Calculated properties

AuInSiTe4 in I-4, no. 82
functional: r2SCAN
theoretical bandgap energy: 1.1 eV

Al2SeS4 in I4/m
functional: HSE06
theoretical bandgap energy: 2.9 eV

Cs2PbBi2Te5 in R-3m, no. 166
functional: HSE06
theoretical bandgap energy: 1.1 eV

CsIrF6 in R-3, no. 148
functional: HSE06
theoretical bandgap energy: 2.0 eV

Sr2YSbO6 in Fm-3m
functional: HSE06
theoretical bandgap energy: 5.5 eV

Ra2BiNbO6 in I4/m, no. 87
functional: HSE06
theoretical bandgap energy: 3.4 eV

Sr2ScNbO6 in P21/c, no. 14
functional: HSE06
theoretical bandgap energy: 4.6 eV

Cs4Br9Cl3 in Pm, no. 6
functional: DD-r²SCANH with spin-orbit coupling
theoretical bandgap energy: 4.5 eV

NaAcPo2 in I41/amd, no. 141
functional: HSE06
theoretical bandgap energy: 2.1 eV

wurtzite LiCl
functional: r²SCAN+rVV10
theoretical bandgap energy: 6.7 eV
experiment: LiCl (Fm-3m): optical gap 8.6 eV (lowest absorption peak)

Mo5Ge3 in I4/mcm, no. 140
functional: PBE
theoretical bandgap energy: 0.0 eV
experiment: band gap 0 eV (metallic, no gap)

CaRhAs in Pnma, no. 62
functional: r2SCAN
theoretical bandgap energy: 0.0 eV

Na3Li2ReO6 in C2/m, no. 12
functional: an optimally tuned hybrid with spin-orbit coupling
theoretical bandgap energy: 4.4 eV

LiBF3(BF4) in P3
functional: HSE06
theoretical bandgap energy: 9.8 eV

Hf3Se2S7 in P-1, no. 2
functional: HSE06+D3
theoretical bandgap energy: 1.4 eV

ZrI2 in R3m, no. 160
functional: r²SCAN+rVV10
theoretical bandgap energy: 0.7 eV
experiment: ZrI2 (α (β-MoTe2 type), P21/m): band gap 0.1 eV (approximate, electrical)

B2S3 in P63/m, no. 176
functional: r²SCAN+rVV10
theoretical bandgap energy: 2.3 eV
experiment: B2S3 (phase not stated): band gap 3.7 eV

CrVO4-type GaPO4
functional: HSE06
theoretical bandgap energy: 5.3 eV
experiment: GaPO4 (P3121): band gap 7.1 eV

YGaSeO6 in P312, no. 149
functional: HSE06
theoretical bandgap energy: 4.8 eV

LiCaN in Pnma, no. 62
functional: HSE06+D3
theoretical bandgap energy: 2.6 eV

BePo in P63mc, no. 186
functional: HSE06
theoretical bandgap energy: 2.4 eV

Tl2PtBr4 in I4/m, no. 87
functional: HSE06
theoretical bandgap energy: 2.2 eV

NaBaBiCl6 in P312, no. 149
functional: HSE06
theoretical bandgap energy: 4.9 eV

KVW2O9 in Cmm2, no. 35
functional: HSE06
theoretical bandgap energy: 3.4 eV

NaSnP in P63mc, no. 186
functional: HSE06
theoretical bandgap energy: 1.0 eV
experiment: band gap 0.95 eV (powder, diffuse reflectance)

SeSBr2 in Cc, no. 9
functional: r²SCAN+rVV10
theoretical bandgap energy: 1.7 eV

Hg2P2O7·2H2O in P-1
functional: DD-RSH-CAM with spin-orbit coupling
theoretical bandgap energy: 5.8 eV

matlockite-type PbBrF
functional: HSE06+D3
theoretical bandgap energy: 3.5 eV

PbSn4SiO4(PO4)2 in Iba2, no. 45
functional: HSE06
theoretical bandgap energy: 4.4 eV

Be2Ga2Te5 in C2, no. 5
functional: r2SCAN
theoretical bandgap energy: 1.5 eV

SrCaNH in R3m, no. 160
functional: r2SCAN
theoretical bandgap energy: 2.2 eV

WMoTe4 in P-6m2
functional: DD-r²SCANH with spin-orbit coupling
theoretical bandgap energy: 0.8 eV